Calculated properties

[HSE06] Cs₃ClBr₂ (P3̄m1), neutral Br-on-Cl antisite (Br(Cl)), cell size N_atoms = 24: calculated widest DOS gap near the Fermi level EF = 5.571 eV, calculated energy gap between occupied and unoccupied states = 5.571 eV
[HSE06] Cu2B2S3Se (C2), Pt substituting for Cu, 1 in 8: calculated widest DOS gap near the Fermi level EF = 1.512 eV, calculated energy gap between occupied and unoccupied states = 0.000 eV
[HSE06] V₄SrO₁₀ (P1̄) (remark: doubtful): calculated widest DOS gap near the Fermi level EF = 2.686 eV
[r2SCAN] HgCd₂Se₃ (R3), Zn at the Cd position (Zn(Cd)) (site 2 of 2), 1 of 8 replaced: calculated widest DOS gap near the Fermi level EF = 0.439 eV, calculated energy gap between occupied and unoccupied states = 0.439 eV
[HISS] SnMgSb₂ (I4̄2d), Ca at the Mg position (Ca(Mg)), 1 of 10 replaced: calculated widest DOS gap near the Fermi level EF = 1.379 eV, calculated energy gap between occupied and unoccupied states = 1.379 eV
[PBEsol] TiGeO₄ (P2₁2₁2), Ga at the Ge position (Ga(Ge)), 1 of 8 replaced: calculated widest DOS gap near the Fermi level EF = 2.216 eV, calculated energy gap between occupied and unoccupied states = 0.000 eV
[r2SCAN] O1-NiO2 (P-3m1), Ga substituting for Ni, 1 in 9: calculated widest DOS gap near the Fermi level EF = 0.928 eV, calculated energy gap between occupied and unoccupied states = 0.000 eV
[HSE06] Cd3Zn3Se2Te4 (P3m1), Ga substituting for Cd (site 1 of 3), 1 in 12 (remark: doubtful: the k-mesh, or the interpolation on it, may be too coarse): calculated widest DOS gap near the Fermi level EF = 0.945 eV
[HSE06] Zn₃HgS₄ (Pmn2₁), Cu at the Zn position (Cu(Zn)) (site 1 of 2), 1 of 12 replaced: calculated widest DOS gap near the Fermi level EF = 1.318 eV, calculated energy gap between occupied and unoccupied states = 0.763 eV, total spin magnetic moment of the cell = 1 μB, largest atomic spin magnetic moment = 0.494 μB
[HSE06] InTl₂ScBr₆ (R3), Se at the Br position (Se(Br)) (site 2 of 2), 1 of 18 replaced: calculated widest DOS gap near the Fermi level EF = 1.520 eV, calculated energy gap between occupied and unoccupied states = 0.928 eV, total spin magnetic moment of the cell = 1 μB, largest atomic spin magnetic moment = 0.257 μB
[HSE06] Al₅Ga₂InN₈ (P4̄m2), neutral missing N atom (V(N)) (next to 2 Al, 1 Ga and 1 In), cell size N_atoms = 32: calculated widest DOS gap near the Fermi level EF = 2.284 eV, calculated energy gap between occupied and unoccupied states = 0.642 eV, total spin magnetic moment of the cell = 1 μB, largest atomic spin magnetic moment = 0.051 μB
[HISS] HMnCl₃ (P1̄), neutral missing Cl atom (V(Cl)) (site 2 of 3), cell size N_atoms = 30 (remark: not the ground state; doubtful): calculated widest DOS gap near the Fermi level EF = 2.535 eV
[HISS] Zn₃Cd₂MgO₆ (Pm): calculated widest DOS gap near the Fermi level EF = 2.640 eV, calculated energy gap between occupied and unoccupied states = 2.640 eV
[mBEEF] RbKPtTe2 (Imm2), Cs substituting for Rb, 1 in 8: calculated widest DOS gap near the Fermi level EF = 1.208 eV, calculated energy gap between occupied and unoccupied states = 1.208 eV
[sX-LDA] Na2Ga2GeS6 (Fdd2), Si substituting for Ge, 1 in 4: calculated widest DOS gap near the Fermi level EF = 3.362 eV, calculated energy gap between occupied and unoccupied states = 3.362 eV; vs measured: undoped Na2Ga2GeS6 (Fdd2): band gap 3.1 eV
[HSE06] Cd₃Mg₂S₅ (R3m), Cu at the Mg position (Cu(Mg)) (site 1 of 2), 1 of 8 replaced: calculated widest DOS gap near the Fermi level EF = 1.388 eV, calculated energy gap between occupied and unoccupied states = 1.116 eV, total spin magnetic moment of the cell = 1 μB, largest atomic spin magnetic moment = 0.581 μB